We ran optB86b-vdW on Cu2GeI4 (space group C2/m) and found that its volume is 30.4 Å^3/atom. When LaPtAgPbSn (space group P4/nmm) is calculated with PBEsol, the volume is 23.7 Å^3/atom. When VCoNi2 (space group Cmcm) is calculated with r2SCAN, the volume is 10.9 Å^3/atom. We ran r²SCAN+rVV10 on Rh8Sn13Te12 (space group R-3) and found that its volume is 25.0 Å^3/atom. We ran r2SCAN on TbMgNi2Sb2 (space group R3m) and found that its volume is 20.0 Å^3/atom. We ran r²SCAN+rVV10 on CaAl2Si2 (space group P-3m1) and found that its volume is 20.9 Å^3/atom. In the lab, it shows a volume of 21.11 Å³/atom (diffraction). When YAl3C3 (space group R3m) is calculated with r2SCAN, the volume is 12.6 Å^3/atom. We ran r²SCAN+D4 on Y2MoTe3O12 (space group Pnma) and found that its volume is 14.0 Å^3/atom. Measurements on it find a volume of 13.95 Å³/atom (298 K, diffraction). We ran r2SCAN on URuSb2 (space group P4/nmm) and found that its volume is 22.9 Å^3/atom. We ran r2SCAN on Zr2TlPbN (space group P3m1) and found that its volume is 21.4 Å^3/atom. We ran r²SCAN+rVV10 on CaThIr (space group P21/m) and found that its volume is 29.4 Å^3/atom. We ran HSE06+D3 on Cs2O (space group P-3m1) and found that its volume is 31.1 Å^3/atom. Experimentally, Cs2O (R-3m) has a volume of 33.10 Å³/atom (diffraction). When Nb3BrCl6 (space group I4/mmm) is calculated with r²SCAN+rVV10, the volume is 24.9 Å^3/atom. When ZrCl2 (space group R-3m) is calculated with HSE06+D3, the volume is 20.4 Å^3/atom. In experiments on ZrCl2 (R3m), the volume is 21.33 Å³/atom (diffraction). We ran r²SCAN+rVV10 on TlPd2Se3 (space group R-3m) and found that its volume is 23.3 Å^3/atom. When Rb5TeCl3 (space group Cmcm) is calculated with r²SCAN+rVV10, the volume is 38.7 Å^3/atom. When KOH (space group Cmc21) is calculated with r²SCAN+rVV10, the volume is 13.2 Å^3/atom. In the lab, KOH (P21/c) shows a volume of 14.04 Å³/atom (diffraction). When Cd2SCl2 (space group P-3m1) is calculated with r²SCAN+rVV10, the volume is 22.8 Å^3/atom. When Bi2NF3 (space group P-4m2) is calculated with r²SCAN+rVV10, the volume is 14.8 Å^3/atom. When SnB2O3F2 (space group P31m) is calculated with r²SCAN+rVV10, the volume is 10.2 Å^3/atom. When vacancy-ordered double perovskite K2PdCl6 (space group Fm-3m) is calculated with HSE06+D3, the volume is 24.5 Å^3/atom. In the lab, K2PdCl6 (Fm-3m) shows a volume of 24.86 Å³/atom (diffraction). We ran r2SCAN on DyMgCo3Ni (space group R3m) and found that its volume is 14.2 Å^3/atom. When BaGeH (space group Cmcm) is calculated with r²SCAN+rVV10, the volume is 23.9 Å^3/atom. We ran r2SCAN on SrPd5 (space group P6/mmm) and found that its volume is 18.6 Å^3/atom. As measured, it has a volume of 18.66 Å³/atom (diffraction). We ran r2SCAN on wurtzite BeTe and found that its volume is 22.6 Å^3/atom. We ran r²SCAN+rVV10 on α-Zr2N2S and found that its volume is 14.5 Å^3/atom. Experiment gives Zr2N2S (P-3m1) a volume of 14.43 Å³/atom (diffraction). When Sr3Ca3IrPt2 (space group P-62m) is calculated with r2SCAN, the volume is 27.5 Å^3/atom. We ran r2SCAN on ThNCl (space group P4/nmm) and found that its volume is 19.5 Å^3/atom. When K2SrBr3Cl (space group Pnnm) is calculated with r2SCAN, the volume is 35.7 Å^3/atom. When PbCdF6 (space group R-3) is calculated with r2SCAN, the volume is 15.6 Å^3/atom. We ran r2SCAN on Ba2IrPt2 (space group Cmce) and found that its volume is 25.1 Å^3/atom. We ran r2SCAN on Pt2Ge (space group I4/mmm) and found that its volume is 16.6 Å^3/atom.